We ran r²SCAN on the (112) surface plane of Ca2Ga7Ge (space group P-4m2, tetragonal) and found that its E_surf is 0.58 J/m².
When Zn2TiON2 (space group P21) is calculated with HSE06, the B (HSE06) is 152.2 GPa, the shear modulus calculated with the HSE06 hybrid functional is 58 GPa and the elastic modulus E at the HSE06 level is 154 GPa.
When fluorite cadmium fluoride is calculated with r²SCAN, the cell volume per atom is 13.0 Å3/atom. In the lab, it shows a volume of 13.03 Å³/atom (diffraction).
When Zn3SeS2 (space group Cc, monoclinic) is calculated with G0W0 with spin-orbit coupling, the theoretical E_gap is 3.32 eV.
We ran r²SCAN+DMFT at 600 K with a fixed double counting, paramagnetic on Fe5Ga2B2 (space group Cmce, orthorhombic) and found that its energy gap from paramagnetic DMFT is 0.0 eV, its largest equal-time local moment along one axis in DMFT is 1.97 μB and its largest persistent on-site moment along one axis in the paramagnetic DMFT solution is 1.00 μB.
We ran r²SCAN on the (010) surface plane of MnGaB (space group Cmcm, orthorhombic) and found that its E_surf is 0.94 J/m².
When Bi8S3 (space group R-3m, rhombohedral) is calculated with r²SCAN+rVV10, the E_form is -0.17 eV atom⁻¹.
We ran r²SCAN on α-Zr2N2S and found that its incompressibility is 168 GPa.
We ran r²SCAN on Mg2Rh3Bi (space group P-3m1) and found that its net spin moment is 0.00 Bohr magnetons per atom.
When wurtzite InN (space group P63mc) is calculated with r²SCAN, the incompressibility is 140 GPa. As measured, InN (P63mc) has a bulk modulus of 144 GPa (wurtzite, X-ray diffraction).
We ran r²SCAN on ilmenite-type lithium metaarsenate and found that its cell volume per atom is 9.5 Å3/atom. Experiment gives LiAsO3 (R-3) a volume of 9.48 Å³/atom (diffraction).
We ran r²SCAN on the (310) surface of Fe8Co (space group I4/mmm) and found that its E_surf is 2.61 J/m².
When Ca5Ga6O14 (space group Cmc21) is calculated with r²SCAN, the cell volume per atom is 13.6 Å3/atom.
When the (331) surface plane of TiTaRu2 (space group Fm-3m, cubic) is calculated with r²SCAN, the E_surf is 2.50 J/m².
When ilmenite-type zinc metatitanate is calculated with HSE06, the cell volume per atom is 10.3 Å3/atom.
When monocalcium phosphate (space group P-1, triclinic) is calculated with HSE06, the theoretical E_gap is 7.72 eV.
We ran HSE06 on MgScCrS4 (space group Imma) and found that its theoretical E_gap is 2.52 eV.
We ran G0W0@r²SCAN on Hg2CdZnS4 (space group I-42m, tetragonal) and found that its G0W0-corrected r2SCAN minimum direct band gap is 1.46 eV and its minimum direct gap minus fundamental gap from G0W0 on top of r2SCAN is 0.00 eV.
When L10 PtZn (space group P4/mmm, tetragonal) is calculated with r²SCAN+rVV10, the net spin moment is 0.00 Bohr magnetons per atom.
When Ca6ZrS8 (space group Fm-3m, cubic) is calculated with diffusion Monte Carlo on cohesion (with LDA's fixed nodes), the DMC atomization energy per atom is 4.98 eV atom⁻¹.
We ran r²SCAN+rVV10 on CsNaSe (space group P4/nmm, tetragonal) and found that its theoretical density is 3.96 g/cc, its decomposition energy ΔEd (compound minus competing phases) is -53 meV/atom and its cohesive energy of the solid is 2.88 eV atom⁻¹.
We ran r²SCAN on the (112) surface plane of BiNb2O6F (space group Imma, orthorhombic) and found that its E_surf is 0.45 J/m².
We ran PBEsol+DMFT at 600 K, paramagnetic on NaMnO2 (space group Pmmn) and found that its largest equal-time local moment along one axis in DMFT is 3.98 μB, its largest persistent on-site moment along one axis in the paramagnetic DMFT solution is 3.90 μB and its theoretical energy gap of the paramagnetic state from dynamical mean-field theory is 2.16 eV.
When Sr4N2IBr (space group R-3m) is calculated with r²SCAN, the net spin moment is 0.00 Bohr magnetons per atom.
We ran r²SCAN+rVV10 on IrIn5 (space group I4/mcm, tetragonal) and found that its cell volume per atom is 22.2 Å3/atom.
We ran the RPA on formation and cohesion (on r²SCAN's orbitals) on inverse Heusler Fe2CoSi (space group F-43m) and found that its cohesive energy E_coh from ACFDT-RPA is 4.57 eV atom⁻¹.
We ran r²SCAN on Ba3Si6O9N4 (space group P3, trigonal) and found that its net spin moment is 0.00 Bohr magnetons per atom.
We ran r²SCAN on huntite-type YAB and found that its theoretical density is 3.74 g/cc, its decomposition energy ΔEd (compound minus competing phases) is -19 meV/atom and its cohesive energy of the solid is 6.77 eV atom⁻¹. Measurements on YAl3(BO3)4 (R32) find a density of 3.72 g/cm³ (huntite type, single crystal).
When Pb3As2 (space group R-3m, rhombohedral) (treated as non-magnetic) is calculated with r²SCAN+rVV10, the cell volume per atom is 28.6 Å3/atom.
When AgVCl5 (space group P-1, triclinic) is calculated with r²SCAN, the rigidity modulus is 6 GPa and the elastic modulus (E) is 16 GPa.
We ran r²SCAN on Pr2Fe3CoGe4 (space group P-4m2) and found that its ρλ is 34.2 10⁻¹⁶ Ω m², its resistivity–mean free path product along the most favorable axis is 30.1 10⁻¹⁶ Ω m², its resistivity–mean free path product along the least favorable axis is 36.7 10⁻¹⁶ Ω m² and its transport spin polarization (negative if minority spins dominate) is 0.00 %.
When Y3Ni2Cu9 (space group Immm, orthorhombic) is calculated with r²SCAN, the net spin moment is 0.00 Bohr magnetons per atom.